compound & symmetry & case & observed & theory & remark & result \\
\hline
AlCuAg & P3m1, #156 & at 6 GPa & - & DFT-PBEsol & - & wavenumber of the lowest-lying optical phonon at the Brillouin zone centre (negative if imaginary) 89.93 1/cm \\
Al3PAsSb & Cm & +4.5% biaxial strain in the (001) plane, other dimensions held & - & DFT-PBEsol & doubtful & ε(0) 13.3 \\
4H-cadmium diiodide & P6_3mc, #186 & - & smallest direct gap 3.8 eV (at an unstated temperature, by optical reflectivity, on a single crystal) & DFT-HSE06 & - & calculated direct band gap 3.194 eV \\
HfSn2SSe5 & - & sheet, +0.5% uniaxial strain along a shortest lattice vector & - & HSE06@PBE & - & calculated direct band gap 1.496 eV \\
SnSSe & - & nanosheet, +1.5% uniaxial strain in its plane, at right angles to a shortest lattice vector & - & vdW-DF2 & doubtful & IP 6.88 eV \\
CuCo & R-3m, #166 & - & - & EAM (force field) & - & K0 140 GPa \\
Si4Ge2CSn & P3m1, #156 & P3m1 order with 23% unlike pairs & - & DFT-PBEsol & - & D_calc 4.109 g/cm³; average nearest-neighbor distance 2.241 Å \\
NaLiV2O6 & C2/c & - & - & r2SCAN+rVV10 & - & calculated band gap Eg 3.41 eV \\
rock-salt zirconium(IV) carbide & Fm-3m, #225 & - & a = 4.683 Å (NaCl type, 296 K), density 6.73 g/cm³ (cubic, 293 K) & DFT-PBE & - & lattice parameter along the a axis 4.702 Å; D_calc 6.596 g/cm³; average nearest-neighbor distance 2.351 Å \\
MnCa2F6 & Cmce, #64 & - & - & PBE+U & - & lattice parameter along the a axis 14.95 Å; b 5.658 Å; lattice parameter c 5.659 Å \\
indium(II) sulfide & - & nanosheet & - & PW91 & - & conduction-band effective mass 0.43 mₑ \\
Sn3Ti2O10 & P4_2/mnm, #136 & - & - & DFT-PBE & without LO-TO splitting & highest phonon wavenumber at q = 0 (without LO–TO splitting) 729 1/cm \\
SnRuSr2O6 & P4/mbm, #127 & - & - & DFT-PBE & - & electronic density of states near the Fermi level (within about 0.4 eV) 0.269 states/eV per atom; degree of spin polarisation around EF -48.46 %; largest on-site spin moment 1.390 μB; energy difference ΔE with respect to the I4/m ordered configuration -28.52 meV atom⁻¹ \\
ZrHf2GeO8 & C222, #21 & - & - & DFT-PBE & - & D_calc 6.682 g/cm³; average nearest-neighbor distance 1.996 Å; lattice parameter along the a axis 5.563 Å; b 10.40 Å; lattice parameter c 5.576 Å; mean bond length between the Ge site and its 6 nearest neighbours 1.955 Å \\
HgFI & P-4m2 & - & - & DFT (LDA) & - & calculated band gap Eg 0.62 eV \\
AlZn3Na & P6/mmm, #191 & - & - & PET-MAD-S 1.6 (machine-learned potential) & - & E_form -0.01 eV per atom \\